rev-vdW-DF2 run on BiCuNF (space group #160), at the lattice parameters of CuBiNH (remark: doubtful) finished: D(E) averaged from about 0.2 eV below to about 0.2 eV above EF = 0.183 states/eV per atom
LDA run on ZnSnS₂ (space group #160) finished: hole effective mass mh* harmonically averaged over directions = 0.604 m_0
rev-vdW-DF2 run on Ni₅PtFe₂ (space group #47) finished: magnetization M = 1.2 Bohr magnetons per atom
PBE run on ordered Sn₀.₂Si₀.₈C (space group #160), under 9 GPa finished: lattice parameter a = 3.147 angstrom, c lattice constant = 38.87 angstrom, density = 4.351 g/cm3, mean nearest-neighbour distance = 1.885 angstrom, shortest C–X distance (X in the first shell) = 1.826 angstrom, maximum first-shell C–neighbour separation r_max = 2.042 angstrom
PBE+D3(BJ) run on anti-litharge CuI, uniaxially strained by -2% along [110] finished: volume per atom = 25 Å³ per atom; vs experimental value: unstrained CuI (F-43m): volume = 27.74 Å³/atom (diffraction)
r2SCAN run on Ni₆ScC₂Te₂ (space group #6) (remark: doubtful: it includes the strain energy of another functional's geometry) finished: ΔEf = -0.1 eV atom⁻¹
r2SCAN run on ordered Cd₀.₅Hg₀.₅Se (space group #160) finished: lowest zone-centre optic mode frequency (negative when imaginary) = 24.39 cm-1
PBE run on ordered NaTa₀.₅Nb₀.₅O₃ (space group #146), under biaxial strain of +1.5% in the (0001) plane (remark: without LO-TO splitting) finished: ω_max(Γ) = 889 cm-1
PBEsol run on ZrSiO₄ (space group #44) finished: ΔEf = -3.1 eV atom⁻¹; vs experimental value: ZrSiO4 (zircon, I41/amd): formation enthalpy = -2033.4 kJ/mol, or -3.5125 eV/atom
mBJ run on Mg₄Cd₃O₇ (space group #44), uniaxially strained by +0.5% along [010] finished: theoretical direct gap Eg,dir = 2.975 eV
PBE run on CdZn3O4 (space group P3m1) finished: volume per atom = 13 Å³ per atom
PBEsol+SOC run on A15 Nb3Os (space group Pm-3n) finished: D(E) averaged from about 0.2 eV below to about 0.2 eV above EF = 0.690 states/eV per atom
PBEsol run on ZrSiC₂ (space group #160), under 7.5 GPa (remark: doubtful) finished: me* = 0.71 m_0
PBEsol run on Y3AlO6 (space group R3) finished: ΔEf = -3.4 eV atom⁻¹
PBEsol run on ordered Ba₀.₅Sr₀.₅PbO₃ (space group #44), +4.5% shear, axes [100] and [010] finished: strain energy per atom = 3.169 meV per atom, shear component of the stress tensor = 1.519 GPa
PW91 run on HfPbBa₂O₆ (space group #225) finished: me* = 0.28 m_0
optB86b-vdW run on KCo2In9 (space group P6/mmm), at 2 GPa finished: D(E) averaged from about 0.4 eV below to about 0.4 eV above EF = 0.348 states/eV per atom
PBEsol+D3 run on Suzuki phase MgLi₆F₈ finished: me* = 0.72 m_0
PBE+D4 run on TlGaSeTe (space group R3m) finished: volume per atom = 30 Å³ per atom
optB88-vdW run on ordered Ge₀.₄Si₀.₆C (space group #160) finished: volume per atom = 12 Å³ per atom
LDA run on Zr2N2S (space group P63/mmc), -1.5% uniaxial strain along [1-100] finished: volume per atom = 14 Å³ per atom; vs experimental value: unstrained Zr2N2S (P63/mmc): volume = 14.47 Å³/atom (diffraction)
LDA run on dhcp Mg (space group P63/mmc) (remark: doubtful) finished: Fermi velocity averaged over the Fermi surface = 8.837 10⁵ m/s
PBEsol run on ZnRuP2 (space group R3m), +0.8% biaxial strain in the (0001) plane finished: volume per atom = 19 Å³ per atom
PBEsol run on cubic Laves phase Pd₂Sr, at the lattice parameters of SrRh₂ finished: D(E) averaged from about 0.2 eV below to about 0.2 eV above EF = 0.479 states/eV per atom